Q: What does Stillinger-Weber (force field) give for Cd4 S1 Se2 Te1 (space group P3m1, #156)?
A: The second-order elastic constant C44 is 26.92 GPa, the Poisson's ratio (Voigt–Reuss–Hill average) is 0.265, the aggregate compressional wave velocity V_P is 3.975 km s⁻¹, the S-wave velocity of the polycrystalline material is 2.247 km s⁻¹ and the Debye characteristic temperature from elastic data is 243.9 K.

Task: estimate the rSCAN result for Ge1 Li2 Mo1 O6 (space group R-3, #148) (at p = 2 GPa).
Answer: harmonic average of the effective mass of holes over crystal directions 1.944 m₀

Task: estimate the optB88-vdW result for AgCuTa2S6 (space group Cmmm).
Answer: volume 19.9 Å3/atom

Task: estimate the r²SCAN+rVV10 result for Al1 C2 Mo3 (space group P6_3/mmc, #194) (-2.4% (0001) biaxial strain).
Answer: N(E) within ~0.4 eV of E_F 0.747 states/eV per atom

Q: What does DFT (PBE) give for Rb2MoCl6 (space group Fm-3m)?
A: The ΔE_f is -1.48 eV atom⁻¹.
Experimentally, it has a formation enthalpy of -1479 kJ/mol, or -1.703 eV/atom (single crystal, 298 K).

Q: What does revPBE give for Ag2MnSnS4 (space group I-42m) (-2% biaxial strain in the (001) plane)?
A: The net magnetization is 0.62 μB/atom.

Task: estimate the MACE-MPA-0 (machine-learned potential) result for Al1 Cd2 In1 O5 (space group P6_3/mmc, #194).
Answer: B_0 128 GPa

Q: What does r2SCAN meta-GGA give for Hf1 Se2 Te2 W1 (space group P2/m, #10)?
A: The N(E) within ~0.2 eV of E_F is 0.546 states/eV per atom.

Q: What does PET-MAD-S 1.6 (machine-learned potential) give for Nb2SeS (space group P-6m2) (remark: without LO-TO splitting)?
A: The maximum zone-center phonon frequency (no LO-TO splitting) is 316 cm⁻¹.

Task: estimate the DFT (PBEsol) result for NiIn2 (space group Fm-3m).
Answer: B_0 93 GPa

Q: What does PET-OMat-S (machine-learned potential) give for Ag1 Cu2 Sn1 (space group F-43m, #216) (at p = 8 GPa)?
A: The volume is 15.3 Å3/atom.

Q: What does DFT (PBE) give for cubic perovskite strontium titanium trioxide (+2% [110] uniaxial strain)?
A: The ΔE vs. the undeformed cell is 3.791 meV atom⁻¹ and the applied uniaxial stress (σ > 0 for tension) is 5.200 GPa.

Q: What does DFT (PBE) give for Al3PSb2 (space group I4/mmm)?
A: The ΔE_f is -0.01 eV atom⁻¹.

Task: estimate the DFT (PBE) result for Cu (space group Im-3m).
Answer: N(E) within ~0.2 eV of E_F 0.315 states/eV per atom, ⟨v_F⟩ 10.79 10⁵ m/s and relative total energy (I4/mmm phase taken as zero) 2.57 meV atom⁻¹

Task: estimate the DFT (PBEsol) result for barium difluoride (space group Fm-3m, #225) (using the SrF2 cell parameters).
Answer: ⟨d_NN⟩ 2.493 Å and mean distance d_avg of the 8 nearest atoms from the Ba site 2.493 Å

Q: What does rigid-ion Morse (force field) give for Ba3Ti2SnO9 (space group Cmmm) (-0.75% biaxial strain in the (010) plane)?
A: The ΔE vs. the undeformed cell is 1.581 meV atom⁻¹ and the average of the two in-plane principal stresses (tension taken as positive) is -2.581 GPa.

Task: estimate the DFT (PBEsol) result for lutetium(III) fluoride (space group P-3m1, #164).
Answer: frequency of the lowest Γ-point optical mode (negative values denote imaginary frequencies) 144.1 cm⁻¹ and average electronic part of the relative permittivity 2.413
Experimentally, LuF3 (Pnma) has an electronic permittivity of 2.529 (along a, 295 K, polarized infrared reflectance).

Task: estimate the DFT (PBEsol) result for Pb2FeNbO6 (space group Pmm2) (spins alternating (010) planes).
Answer: mass per unit volume 8.090 g/cm^3 and ⟨d_NN⟩ 1.982 Å
Measurements on PbNb0.5Fe0.5O3 (alloy, rhombohedral perovskite, R3m) find a density of 8.47 g/cm³ (ceramic, 298 K, X-ray density, X-ray diffraction).

Task: estimate the WC result for Nb1 O6 Pb2 Sn1 (space group P4/mmm, #123).
Answer: N(E) within ~0.2 eV of E_F 0.296 states/eV per atom

Q: What does rev-vdW-DF2 give for tungsten(IV) sulfide (space group R-3m, #166)?
A: The lattice parameter a is 3.174 Å, the cell length c is 18.29 Å, the mass per unit volume is 7.742 g/cm^3, the ⟨d_NN⟩ is 2.431 Å and the shortest W–X distance (X any atom) is 2.431 Å.
When WS2 (C7, P63/mmc) is measured, the density is 7.5 g/cm³.

Task: estimate the PET-OMAD-S (machine-learned potential) result for lanthanum oxyselenide (space group P-3m1, #164) (+1% biaxial strain in (10-10), no Poisson relaxation).
Answer: ΔE vs. the undeformed cell 1.992 meV atom⁻¹ and average of the two in-plane principal stresses (tension taken as positive) 1.639 GPa

Q: What does PBE+D3(BJ) give for Ga4 S2 Se1 Te1 (space group P3m1, #156)?
A: The harmonic average of the effective mass of holes over crystal directions is 0.246 m₀, the polycrystalline shear modulus in the Voigt-Reuss-Hill approximation is 19.69 GPa, the isotropic Young's modulus in the Voigt–Reuss–Hill (VRH) scheme is 48.85 GPa, the second-order elastic constant C11 is 92.60 GPa and the second-order elastic constant C12 is 23.41 GPa.

Task: estimate the PET-MAD-S 1.6 (machine-learned potential) result for Be4 Mg1 S1 Se4 (space group Imm2, #44) (remark: without LO-TO splitting).
Answer: maximum zone-center phonon frequency (no LO-TO splitting) 593 cm⁻¹

Task: estimate the WC result for Hf2 Nb1 O8 Ti1 (space group Cmmm, #65) (+2.4% (001) biaxial strain).
Answer: net magnetization 0.07 μB/atom

Q: What does PET-OMat-S (machine-learned potential) give for ordered In0.6Ga0.4P (space group R3m, #160)?
A: The ΔE_f is -0.28 eV atom⁻¹.

Q: What does SCAN give for TaVS5 (space group Pm) (at 6 GPa)?
A: The net magnetization is 0.01 μB/atom.

Task: estimate the MACE-MPA-0 (machine-learned potential) result for O6 Pb2 Sn1 Ti1 (space group I4mm, #107) (+1% (001) biaxial strain).
Answer: ΔE vs. the undeformed cell 1.753 meV atom⁻¹ and average of the two in-plane principal stresses (tension taken as positive) 1.863 GPa

Q: What does PET-MAD-S 1.6 (machine-learned potential) give for Zn2HgSTe2 (space group P3m1) (remark: without LO-TO splitting)?
A: The maximum zone-center phonon frequency (no LO-TO splitting) is 264 cm⁻¹.

Q: What does DFT (PBEsol) give for ZrRuN2 (space group R-3m)?
A: The volume is 10.4 Å3/atom.

Task: estimate the DFT (PBE) result for ordered Ge1.5Si1.5N4 (space group P-6, #174) (+0.8% (11-20) biaxial strain).
Answer: ΔE vs. the undeformed cell 1.575 meV atom⁻¹ and average of the two in-plane principal stresses (tension taken as positive) 3.065 GPa

Task: estimate the HSE06 hybrid DFT result for ZnGeSi2O7 (space group C2) (on the lattice of ZnSnSi2O7).
Answer: calculated lowest direct bandgap 4.517 eV

Task: estimate the PBE+D3(BJ) result for ordered SnS1.5Se0.5 (space group P3m1, #156) (+2% (0001) biaxial strain).
Answer: lattice strain perpendicular to the (0001) planes -1.756 %